First-principles data

CaBiS2F (space group P4/nmm)
functional: PET-OMAD-S+D3(BJ) (machine-learned potential)
cell volume per atom: 20 A^3/atom

Co (space group Fm-3m), (1 1 0) surface, d_slab = 5.0 Å
functional: DFT-LDA
DOS near EF (about ±0.2 eV): 1.262 states/eV per atom
spin polarization near the Fermi level: -71.68 %
maximum site-projected spin moment: 1.815 Bohr magnetons

MnP-type PtSi, (1 0 0) surface, d_slab = 5.7 Å
functional: DFT (PBE)
DOS near EF (about ±0.2 eV): 0.647 states/eV per atom

Cs3Rb5Pb2Cl12 (cesium rubidium lead chloride) (space group R32)
functional: DFT (PBE)
cell volume per atom: 37 A^3/atom

GaAl2N3 (space group P3m1), Sn substituting for Ga, 1 in 4
functional: DFT (PBEsol)
remark: doubtful
net magnetic moment of the simulation cell (spin only): 0.425 Bohr magnetons
maximum site-projected spin moment: 0.040 Bohr magnetons

MgAl2 intermetallic (space group P-3m1), V_Mg^{0} center, 24 atoms per supercell
functional: revPBE
DOS near EF (about ±0.4 eV): 0.430 states/eV per atom

HfWN2 (hafnium tungsten nitride) (space group P-6m2), (11-20) surface, d_slab = 8.8 Å
functional: DFT (PBE)
DOS near EF (about ±0.2 eV): 0.457 states/eV per atom

Zr3GeO8 (space group I-42m), V substituting for Zr (4-fold site), 16.7% V
functional: DFT (PBE)
a: 4.997 Å
c-axis lattice parameter: 10.62 Å
average distance from the dopant site to its 4 nearest neighbors: 1.860 Å
change in average atomic volume: -1.716 %

ZnSb2 (zinc antimonide) (space group Pa-3), (0 0 1) surface, d_slab = 13.1 Å
functional: DFT-LDA
DOS near EF (about ±0.2 eV): 0.497 states/eV per atom

K4SnTe4 (potassium tin telluride) (space group P-43m), As_Te center, dopant: As, 6.25%
functional: DFT (PBEsol)
a: 7.121 Å
average distance from the dopant site to its nearest neighbor: 2.565 Å
change in average atomic volume: -0.702 %

Y3LuO6 (yttrium lutetium oxide) (space group R3)
functional: DFT (PBEsol)
ΔEf: -3.6 eV atom⁻¹

KYS2 (space group R-3m), (11-20) surface, 4.1 Å film
functional: HSE06@PBE
valence band maximum below the vacuum level: 6.0 eV

A-type Y2O3 (space group P-3m1), (0001) surface, d_slab = 5.9 Å
functional: DFT (PBE)
average nearest-neighbour interatomic distance: 2.284 Å
film thickness t from the outermost nuclear positions: 4.244 Å
min. internuclear distance: 2.210 Å

LiInO2 (lithium indium oxide) (space group R-3m)
functional: DFT (PBEsol)
incompressibility: 102 GPa

ScTaB2 (scandium tantalum boride) (space group Pmn2_1), (1 0 0) surface, d_slab = 9.4 Å
functional: DFT (PBEsol)
DOS near EF (about ±0.2 eV): 0.548 states/eV per atom

Li12Cl9IBr2 (space group C2/m)
functional: PBE+D3(BJ)
cell volume per atom: 17 A^3/atom

TlGaTe2 (thallium gallium telluride) (space group I4/mcm), Cd_Ga center, substituted fraction x = 1/8
functional: DFT (PBEsol)
substitutional energy: 0.5 eV

Y3NbO7 (yttrium niobium oxide) (space group Cmcm)
functional: DFT (PBE)
hole effective mass (harmonic mean over directions): 2.042 m_0

CaO (calcium oxide), (1 1 0) surface, d_slab = 3.4 Å
functional: HSE06@PBE
calculated lowest direct bandgap: 3.720 eV
measured: bulk CaO (NaCl structure, Fm-3m): smallest direct gap = 6.88 eV (2 K, at X)

wurtzite InP (space group P6_3mc), (10-10) surface, d_slab = 3.6 Å
functional: DFT (PBE)
electron affinity: 3.4 eV
measured: InP (zincblende, F-43m): electron affinity = 4.38 eV

ScInGa2O6 (scandium indium gallium oxide) (space group P-3m1), (10-10) surface, d_slab = 8.6 Å
functional: DFT (PBE)
electron affinity: 4.5 eV

Heusler LiAg2In (space group Fm-3m), Mg_Ag center, substituted fraction x = 1/16
functional: DFT (PBE)
DOS near EF (about ±0.4 eV): 0.291 states/eV per atom

MgCdZn2O4 (magnesium cadmium zinc oxide) (space group P3m1), O_i^{0} center, 32-atom cell, μi = μi(pure element)
functional: DFT (PBEsol)
formation energy E_f: 1.4 eV

InTe (indium telluride), nanosheet
functional: WC
valence band maximum below the vacuum level: 5.4 eV

HgMg2ZnS2Te2 (space group P1)
functional: DFT (PBEsol)
average distance from Mg to its 4 nearest neighbors: 2.622 Å

BaCO3 (space group Pnma), (0 0 1) surface, d_slab = 13.3 Å
functional: PBE+D3
valence band maximum below the vacuum level: 4.1 eV

ordered Hf0.5Ti0.5Te2 (space group P-3m1)
functional: PBE+D3(BJ)
a: 3.790 Å
c-axis lattice parameter: 12.93 Å

ordered Ge0.5Si0.5O2 (space group Cmmm), (0 1 0) surface, d_slab = 15.3 Å
functional: HSE03
valence band maximum below the vacuum level: 8.7 eV

PbSiGe2 (space group R3m)
functional: r2SCAN+SOC
remark: doubtful: it includes the strain energy of another functional's geometry
ΔEf: 0.2 eV atom⁻¹

orthorhombic NiGe (space group Pnma), (0 1 0) surface, d_slab = 6.9 Å
functional: DFT (PBE)
remark: doubtful: it includes the strain energy of another functional's geometry
E_surf: 1.5 J/m2

MgAg intermetallic (space group R-3m), (10-10) surface, d_slab = 4.3 Å
functional: PET-MAD-S 1.6 (machine-learned potential)
E_surf: 0.9 J/m2

Ga2Al3P3As2 (space group Imm2)
functional: PBE0@PBE
calculated lowest direct bandgap: 2.935 eV